{"formula": "cuprite-type silver(I) oxide(111) surface", "case": "10.9 Å thick film", "xc": "PBE+D3(BJ)", "computed direct band gap [eV]": 0.374, "experimental value": "bulk Ag2O (Pn-3m): band gap 1.2 eV"}
{"formula": "wurtzite GaP", "sg": "P63mc", "case": "(10-10) surface, 13.4 Å film", "xc": "PBE+D3(BJ)", "computed direct band gap [eV]": 1.531, "experimental value": "GaP (wurtzite, P63mc): band gap 2.13 eV (nanostructure, 4 K)"}